DFT results

DFT (PBEsol) gives BeCaBaSb2 (space group Cmc21, no. 36) ((100) in-plane biaxial strain of +1.6%) (remark: doubtful: the gap is so narrow that the bands may be crossed or inverted) a calculated band gap of 0.07 eV.
r2SCAN meta-GGA gives Mg3BN3 (space group P4/mmm, no. 123) ((001) in-plane biaxial strain of +1.5%) a lowest optical phonon at the zone centre (negative if imaginary) of 152.5 cm⁻¹.
r2SCAN meta-GGA predicts that ordered Hf0.5Zr0.5RuAs (space group P-4m2, no. 115) has a density of 9.240 g/cm³, a mean distance to the nearest neighbour of 2.626 Å, a lattice constant a of 4.290 Å, a lattice constant c of 6.070 Å and a mean distance from the As site to its 4 nearest neighbours of 2.628 Å.
rev-vdW-DF2 predicts that AgAuCa2 (space group P4/mmm, no. 123) has a formation energy of -0.57 eV/atom.
SG4 predicts that AlAgTe2 (space group P-4m2, no. 115) has an elastic constant C13 of 43.46 GPa, an elastic constant C33 of 66.40 GPa, an elastic constant C44 of 19.68 GPa, a Poisson's ratio (Hill average) of 0.363, a longitudinal speed of sound in a polycrystal of 3.603 km/s and a transverse speed of sound in a polycrystal of 1.672 km/s.
WC predicts that CdSiP2 (space group I-42d, no. 122) (under 2 GPa) has a calculated band gap of 1.23 eV. In the lab, CdSiP2 (I-42d) at ambient pressure shows a band gap of 2.2 eV.
SevenNet-0 (machine-learned potential) gives IrFe4 (space group I4/m, no. 87) (under uniaxial strain of +2% in the [110] direction) (remark: without LO-TO splitting) a highest zone-center phonon frequency of 304 cm-1.
r2SCAN meta-GGA predicts that BiNi3 (space group Fmmm, no. 69) has a density of states within about 0.4 eV of the Fermi level of 0.944 states/eV per atom and a highest zone-centre vibration of the computed cell of 228.4 cm⁻¹.